{"compound": "LiH", "space_group": "Fm-3m", "experiment": "static permittivity 12.9", "method": "r²SCANh", "static dielectric constant": 13}
{"compound": "perovskite PrScO3", "experiment": "PrScO3 (Pnma): static permittivity 29 (film, along b, microwave microscopy)", "method": "RPBE", "static dielectric constant": 31}
{"compound": "NaI", "space_group": "Fm-3m", "experiment": "static permittivity 7.28 (NaCl structure, 288 K, at 1 MHz)", "method": "DFT-HSE06", "static dielectric constant": 8}
{"compound": "chalcopyrite ZnSiAs2", "space_group": "I-42d", "method": "revPBE+D3", "static dielectric constant": 14}
{"compound": "MgO", "experiment": "static permittivity 9.65", "method": "DFT-PBE", "static dielectric constant": 11}
{"compound": "spinel CdIn2S4", "experiment": "static permittivity 17", "method": "DFT-r2SCAN", "static dielectric constant": 13}
{"compound": "SrGa2S4", "space_group": "Fddd", "experiment": "static permittivity 14 (orthorhombic)", "method": "DFT (LDA)", "static dielectric constant": 9}
{"compound": "cubic BaSnO3", "space_group": "Pm-3m", "experiment": "static permittivity 18 (298 K, at 2.5 MHz)", "method": "RPBE", "static dielectric constant": 27}
{"compound": "ceria (CeO2)", "experiment": "static permittivity 26 (cubic)", "method": "revPBE", "static dielectric constant": 34}
{"compound": "orthorhombic BiTaO4", "experiment": "BiTaO4 (phase not stated): static permittivity 43.5 (ceramic, microwave frequency)", "method": "DFT-r2SCAN", "static dielectric constant": 52}
{"compound": "BiTeI", "space_group": "P3m1", "method": "r²SCAN+D4", "static dielectric constant": 26}
{"compound": "chalcopyrite CdSiAs2", "space_group": "I-42d", "method": "PBE+D3", "static dielectric constant": 16}
{"compound": "HgIn2Te4", "space_group": "I-42m", "experiment": "static permittivity 11.06 (defect stannite, single crystal, in the basal plane, 300 K, infrared reflectivity)", "method": "revPBE", "static dielectric constant": 17}
{"compound": "paraelectric SbSI", "experiment": "SbSI (phase not stated): static permittivity 2200 (273 K)", "method": "DFT-PBE", "static dielectric constant": 88}
{"compound": "Sm-211 (BaSm2CuO5)", "experiment": "static permittivity 19.6 (ceramic, at 11.36 GHz)", "method": "r²SCAN+rVV10, with HSE06's ε∞", "static dielectric constant": 18}
{"compound": "Na2SO4-V", "experiment": "static permittivity 7.9 (298 K)", "method": "DFT-r2SCAN", "static dielectric constant": 5}